First-principles data

tiemannite (HgSe) by Stillinger-Weber (force field) (remark: without LO-TO splitting) → highest phonon wavenumber at q = 0 (without LO–TO splitting) 216 cm-1 [lab value: highest zone-centre phonon 133 cm⁻¹ (90 K, Raman scattering)]
HfFeMg4 (space group F-43m) by GGA-PBEsol (remark: not the ground state) → lowest ω_opt(Γ) (< 0 if imaginary) -32.67 cm-1
BaRhO6I (space group P312), at 10 GPa by DD-r2SCANH → theoretical band-gap energy 4.67 eV
BaCeCo2O6 (space group P4/mmm, #123) by SevenNet-l3i5 (machine-learned potential) → mean atomic volume 11.8 Å3/atom
TaW3Co8 (space group P-4m2, #115) by SevenNet-l3i5 (machine-learned potential) → ΔHf -0.17 eV per atom
AgI3 (space group R-3m, #166), at 6 GPa by r²SCAN → a-axis lattice constant 4.069 angstrom, volumetric mass density 6.229 g/cc, average distance from each atom to its closest neighbor 2.873 angstrom, d_min(I–first shell) 2.870 angstrom, longest I–X distance (X = first-shell neighbor) 2.884 angstrom, volume strain εV -18.08 %
KSnTa2O6 (space group Fm-3m, #225) by r²SCAN → mean atomic volume 13.0 Å3/atom
Mn3WO6 (space group R-3), -0.5% uniaxial strain along [11-20] by HSE (remark: not the ground state) → theoretical band-gap energy 2.41 eV
InRhCo2C (space group P4/mmm, #123) by SevenNet-0 (machine-learned potential) → lowest ω_opt(Γ) (< 0 if imaginary) -77.46 cm-1
MgTl2CdF6 (space group P4/mmm, #123), at 3 GPa by GGA-PBEsol → mean atomic volume 14.8 Å3/atom
Zr3Pt2NiGe3 (space group P3m1, #156), +1% biaxial strain in the (11-20) plane by r²SCAN (remark: doubtful) → conduction-band effective mass 1.17 mₑ
Mg2CdZnTe4 (space group Cm, #8), -1.5% uniaxial strain along [001] by HSE → theoretical direct gap Eg,dir 2.281 eV, harmonic average of the effective mass of holes over crystal directions 0.387 mₑ